Ta4NbGe3 (I4/mcm), (001) surface, 11.4 Å film by r2SCAN => DOS within ~0.2 eV of EF 0.466 states/eV per atom
Fe5Ir4 (I4/mmm) by vdW-DF (remark: not the ground state) => total magnetic moment per atom 1.4 μB/atom
Ti3TaC (C2/m), N substituting for C, 1 in 6 by HSE06 => substitution energy -2.0 eV
SmRu2Ge2 (I4/mmm, no. 139) by v2-sregTM => total magnetic moment per atom 1.1 μB/atom
Heusler FeCo2Ge, Ge-site Sb, 1 in 8 by PBEsol => DOS within ~0.4 eV of EF 1.156 states/eV per atom, M_tot per cell 43.43 Bohr magnetons, maximum local spin moment 2.804 Bohr magnetons
AcAt3 (P63/m, no. 176) by SCAN+rVV10 => electron band mass 0.73 m0
tetragonal GdNbO4, (101) facet, 9.4 Å film by PBEsol => surface formation energy 1.1 J/m²
As2SSe2 (R-3m, no. 166) by r2SCAN+D3(BJ) => formation energy -0.1 eV per atom
SnO (P212121), (010) surface, 5.4 Å film by sX-LDA => calculated direct band gap 2.608 eV [expt.: bulk SnO (P4/nmm): smallest direct gap = 2.5 eV]
Hg3S2Se (Cc) by r2SCAN => cell length a 7.361 angstrom, b 12.76 angstrom, length of lattice vector c 7.357 angstrom, theoretical density 7.590 g cm⁻³, ⟨dNN⟩ 2.582 angstrom, ∠(a, c) of the conventional cell 109.4 deg
Zr4InC2Se (P-6m2, no. 187), neutral In-on-Se antisite defect, 32-atom cell by TM => DOS within ~0.4 eV of EF 0.298 states/eV per atom
tetragonal scheelite BiVO4, Bi-site Ni, 1 in 4 by r2SCAN => substitution energy 3.3 eV
YInO3 (P63cm), P substituting for O (site 3 of 4), 1 in 18 by r2SCAN => M_tot per cell 1 Bohr magnetons, maximum local spin moment 0.435 Bohr magnetons
LiO (P-6m2, no. 187) by PBEsol => bulk elastic modulus 77 GPa [expt.: LiO (P63/mmc): bulk modulus = 94.77 GPa (powder, synchrotron XRD in a diamond anvil cell to 57 GPa)]
WPd5Cu4 (P4/mmm), (101) surface, 11.0 Å film by LDA (VWN) (remark: doubtful: it includes the strain energy of another functional's geometry) => surface formation energy 2.3 J/m²
Bi5Se8 (F-43m, no. 216) by OFR2 => DOS within ~0.4 eV of EF 0.397 states/eV per atom